First-principles data

[r2SCAN+rVV10] C19H11N3 (space group P-1, No. 2): mean atomic volume = 10 Å³ per atom
[r2SCAN+rVV10] Tl2BaThBr8 (space group Pmmm, No. 47): mean atomic volume = 35 Å³ per atom
[r2SCAN meta-GGA] NbRu2P12 (space group C2/c, No. 15): principal component of the electric field gradient at the niobium site = -4.71 ×10²¹ V/m², EFG asymmetry parameter η at the Nb site = 0.38, magnitude of CQ(Nb) = 36.5 MHz, highest Nb NQR frequency = 6.01 MHz, principal component of the electric field gradient at the ruthenium site = 6.18 ×10²¹ V/m², EFG asymmetry parameter η at the Ru site = 0.68
[r2SCAN meta-GGA] FeRhPt (space group Cmcm): worst-axis resistivity scaling figure of merit ρ0 × λ = 18.7 ×10⁻¹⁶ Ω m², charge-current spin polarization Pj = 29 %
[r2SCAN meta-GGA] AgPtF4 (space group I4/mcm, No. 140): hydrostatic pressure coefficient of the energy gap = -0.5 meV/GPa, theoretical volume deformation potential of the band gap aV = 0.03 eV, theoretical direct-gap volume deformation potential aV = 0.32 eV, d ln M/d ln V = 0.15, bulk modulus B = 61.0 GPa
[r2SCAN meta-GGA] Ni3RuGa4 (space group P4/mmm, No. 123): distance between the nearest nickel and gallium atoms = 2.49 Å, distance between the nearest ruthenium and gallium atoms = 2.56 Å
[r2SCAN+rVV10] BaZn3Sb3 (space group P63/m, No. 176): number of 5p electrons per antimony atom in filled states = 4.4, EF-referenced center of mass of the occupied Sb 5p partial DOS = -2.17 eV
[r2SCAN meta-GGA] RbNb3O6(TeO3)2 (space group Pbcm, No. 57): mean atomic volume = 15 Å³ per atom
[r2SCAN meta-GGA] Y2Ag3ScS6 (space group C2/m): average Bader volume of Ag = 21.6 Å^3, average Bader volume of Y = 14.2 Å^3, average Bader volume of Sc = 10.4 Å^3, average Bader volume of S = 26.9 Å^3
[r2SCAN meta-GGA] Co3NiAl4 (space group P4/mmm, No. 123): bulk modulus B0 = 178 GPa
[r2SCAN+U] BaFe2Nb2(PO4)6 (space group R3): average net Bader charge per Ba atom = 1.70 e, average net Bader charge per Fe atom = 2.10 e, average net Bader charge per Nb atom = 3.01 e, average net Bader charge per P atom = 3.90 e, average net Bader charge per O atom = -1.47 e
[r2SCAN meta-GGA] Sc6AlP2Se3 (space group C2/m, No. 12): formation energy from the elements = -1.5 eV per atom
[r2SCAN meta-GGA] La2Mg3Ge6 (space group Cmcm, No. 63): number of 5d electrons per lanthanum atom in filled states = 2.2, occupied La 5d band centre relative to the VBM = -2.46 eV, number of 4f electrons per lanthanum atom in filled states = 0.2, occupied La 4f band centre relative to the VBM = -1.30 eV, number of 4s electrons per germanium atom in filled states = 1.4, occupied Ge 4s band centre relative to the VBM = -8.36 eV
[r2SCAN meta-GGA] NpTa2N5 (space group Cmcm): electron effective mass along c = 2.6 mₑ, me*[010] = 3.8 mₑ, effective mass of electrons along the crystallographic a axis = 5.5 mₑ
[r2SCAN meta-GGA] TaMnPd6 (space group P4/mmm, No. 123): size of the spin moment per manganese atom with spin-orbit interaction included = 4.29 μ_B, total spin magnetization with SOC = 4.73 μB per formula unit
[r2SCAN meta-GGA] Mg3Au3Al2 (space group P63/mcm, No. 193): principal component of the electric field gradient at the magnesium site = -1.26 ×10²¹ V/m², EFG asymmetry parameter η at the Mg site = 0.06, magnitude of CQ(Mg) = 6.08 MHz, highest Mg NQR frequency = 1.82 MHz, principal component of the electric field gradient at the aluminum site = -1.10 ×10²¹ V/m², EFG asymmetry parameter η at the Al site = 0.00
[r2SCAN+U] BaMnO(BO3) (space group Pnma): depth of the other spin channel's band edge below the valence band maximum = 1.11 eV, absolute difference between majority- and minority-spin CBM energies = 1.29 eV
[r2SCAN + SOC] RbBiS2 (space group R3m, No. 160): r2SCAN gap with SOC = 1.19 eV [expt.: RbBiS2 (R-3m): band gap 1.36 eV (300 K, thermal gap)]
[r2SCAN meta-GGA] Y2Cu4AlGe3 (space group P-4m2, No. 115): intensity reflection coefficient at 450 nm = 50 %, intensity reflection coefficient at 550 nm = 51 %, intensity reflection coefficient at 633 nm = 49 %, intensity reflection coefficient at 650 nm = 49 %
[r2SCAN+U] Na3SmMn3O3(AsO4)3 (space group P63/m, No. 176): principal component of the electric field gradient at the sodium site = -1.56 ×10²¹ V/m², EFG asymmetry parameter η at the Na site = 0.80, magnitude of CQ(Na) = 3.91 MHz, highest Na NQR frequency = 2.15 MHz, principal component of the electric field gradient at the manganese site = -2.15 ×10²¹ V/m², EFG asymmetry parameter η at the Mn site = 0.99
[r2SCAN meta-GGA] Na4AuTl (space group Fmmm, No. 69): average Bader volume of Na = 12.1 Å^3, average Bader volume of Au = 41.1 Å^3, average Bader volume of Tl = 68.0 Å^3
[r2SCAN meta-GGA] Sc3Zn7Ga4 (space group C2/m, No. 12): reflection dip wavelength λ_dip = 400 nm, reflectance at the dip = 54 %
[r2SCAN meta-GGA] La2Co3Ge5 (space group Ibam, No. 72): average net Bader charge per La atom = 1.49 e, average net Bader charge per Co atom = -0.32 e, average net Bader charge per Ge atom = -0.40 e
[r2SCAN+rVV10 shifted to the HSE06 gap] Rb2MnZr3S8 (space group R3m, No. 160): refractive index in the long-wavelength limit = 2.37, high-frequency dielectric constant = 5.63, n(589 nm) = 2.67, long-wavelength Δn = 0.321, birefringence at 589 nm = 0.560, direct absorption edge (α = 1 μm⁻¹) = 1.85 eV
[r2SCAN meta-GGA] TaFeCoNi (space group Pmmm, No. 47): elastic modulus c11 = 294 GPa, elastic modulus c12 = 161 GPa, elastic modulus c13 = 199 GPa, elastic modulus c22 = 380 GPa, elastic modulus c23 = 166 GPa, elastic modulus c33 = 313 GPa
[r2SCAN meta-GGA] Nb3IrPt2 (space group P4/mmm, No. 123): N_4d(EF) of Nb in states/(eV·Nb atom) = 0.85, N_5d(EF) of Ir in states/(eV·Ir atom) = 0.26, N_5d(EF) of Pt in states/(eV·Pt atom) = 0.20
[r2SCAN+rVV10] BaAu2AsSe4 (space group I222, No. 23): bare Drude plasma energy = 1.70 eV, smallest principal Drude plasma energy ħω_p = 1.42 eV, lowest-energy plasmon = 0.54 eV, interband absorption onset energy = 0.73 eV, extent of the optically clear region above the plasmon energy = 0.18 eV, solar absorptance of an opaque sample = 68 %
[r2SCAN meta-GGA] HfTiCu2Sn4 (space group P4mm, No. 99): number of 5s electrons per tin atom in filled states = 1.4, EF-referenced center of mass of the occupied Sn 5s partial DOS = -7.76 eV, number of 5p electrons per tin atom in filled states = 2.9, EF-referenced center of mass of the occupied Sn 5p partial DOS = -3.41 eV
[r2SCAN+rVV10] YCl2 (space group R3m): mean atomic volume = 25 Å³ per atom
[r2SCAN+rVV10 shifted to the HSE06 gap] Cs2ZnPo2 (space group Ibam, No. 72): refractive index in the long-wavelength limit = 2.35, high-frequency dielectric constant = 5.54, n(589 nm) = 2.65, long-wavelength Δn = 0.144, birefringence at 589 nm = 0.182, direct absorption edge (α = 1 μm⁻¹) = 2.27 eV
[r2SCAN meta-GGA] V2Co3Rh3 (space group Pmmm, No. 47): elastic modulus c44 = 185 GPa, elastic modulus c55 = 160 GPa, elastic modulus c66 = 158 GPa
[r2SCAN+rVV10] thallium bismuth diselenide (space group R-3m, No. 166): elastic modulus c11 = 79.8 GPa, elastic modulus c12 = 22.9 GPa, elastic modulus c13 = 32.0 GPa, elastic modulus c33 = 56.8 GPa, elastic modulus c44 = 31.0 GPa, elastic modulus c14 = 16.7 GPa